Si₃GeS₄ [Cm] by SevenNet-l3i5 (machine-learned potential) (remark: doubtful: it includes the strain energy of another functional's geometry) → formation energy -0.37 eV/atom
Al₃PAs₂ [P6₃mc] by MACE-MPA-0 (machine-learned potential) → formation energy -0.52 eV/atom
Mg₂PdAu₈ [C2/m] by SevenNet-l3i5 (machine-learned potential) → formation energy -0.33 eV/atom
Ti₂Ni [Fd3̄m] by r2SCAN+rVV10 → formation energy -0.29 eV/atom [experimental value: formation enthalpy -75.8 kJ/mol (give or take 0.018, by solution calorimetry)]
La₃GaB [C2/m] by DFT-r2SCAN → formation energy -0.23 eV/atom
Sc₄ZrRh [C2/m] by vdW-DF-cx (remark: doubtful: it includes the strain energy of another functional's geometry) → formation energy -0.33 eV/atom
Y₂AgSn [P4/mmm] by LDA+SOC (remark: doubtful: it includes the strain energy of another functional's geometry) → formation energy -0.54 eV/atom
BaZnTiSe₄ [P4/nbm] by r2SCAN+D3(BJ)+SOC (remark: doubtful: it includes the strain energy of another functional's geometry) → formation energy -1.45 eV/atom
Cs4TeSe5 [Cm] by DFT-r2SCAN → formation energy -1.01 eV/atom
Sr₂LaIr₆Si₆ [Fmmm] by BLYP (remark: doubtful: it includes the strain energy of another functional's geometry) → formation energy -0.85 eV/atom
CoNiCuAl₂ [P3m1] by DFT-r2SCAN → formation energy -0.22 eV/atom
TiW₂CrN₂ [P4mm] by DFT-PBEsol → formation energy -0.77 eV/atom
CaNbIr₂Al [I4̄m2] by DFT-HSE06 (remark: doubtful: it includes the strain energy of another functional's geometry) → formation energy -0.72 eV/atom
MnW₃Fe₂B₄ [Amm2] by DFT-r2SCAN (remark: doubtful: it includes the strain energy of another functional's geometry) → formation energy -0.34 eV/atom
CaMgSb₂ [Pmmn] by DFT-PBEsol → formation energy -0.67 eV/atom
HfZrTiS₄Se₂ [Cm] by r2SCAN+D3(BJ) → formation energy -1.66 eV/atom
wolframite-type GaTaO4 [P2/c] by optB86b-vdW (remark: doubtful: it includes the strain energy of another functional's geometry) → formation energy -2.64 eV/atom
Ge₂SeTe [Pmc2₁] by r2SCAN+rVV10 → formation energy -0.10 eV/atom
Ba₃LiZn₂Cd₃Ga₆ [C2] by PET-OMAD-S (machine-learned potential) → formation energy -0.33 eV/atom
La₂PbO₅ [Pbam] by DFT (LDA) (remark: doubtful: it includes the strain energy of another functional's geometry) → formation energy -2.87 eV/atom
Sc₄SbTe₄ [C2/m] by PET-OMat-S (machine-learned potential) → formation energy -1.17 eV/atom
forsterite (Mg2SiO4) [Pnma] by SevenNet-0 (machine-learned potential) → formation energy -2.85 eV/atom [experimental value: formation enthalpy -2174.4 kJ/mol, or -3.2194 eV/atom (forsterite, 298 K, assessed for consistency with phase equilibria)]
LaPb [I4₁/amd] by PET-OMat-S (machine-learned potential) → formation energy -0.59 eV/atom
Ta2AuAl [P4mm] by DFT-r2SCAN → formation energy -0.18 eV/atom
Co₃Zn₂Ge₂ [R3̄m] by DFT-r2SCAN → formation energy -0.03 eV/atom
CaY₂Ru [P4/mmm] by DFT-PBEsol → formation energy -0.18 eV/atom
Zn₈Se₃Te₅ [Cm] by DFT-r2SCAN → formation energy -0.64 eV/atom
PdPt3S8 [C2/m] by DFT-PBEsol → formation energy -0.21 eV/atom
IrNiAg₅ [Cm] by DFT (LDA) (remark: doubtful: it includes the strain energy of another functional's geometry) → formation energy 0.29 eV/atom
Ca3Zn3Cd [Imm2] by DFT-PBEsol → formation energy -0.23 eV/atom
Hf3Zr2S5Se5 [Cm], sheet, 1 layer by rev-vdW-DF2 → formation energy -1.46 eV/atom
HfTiAsP [P6̄m2] by DFT (LDA) (remark: doubtful: it includes the strain energy of another functional's geometry) → formation energy -1.24 eV/atom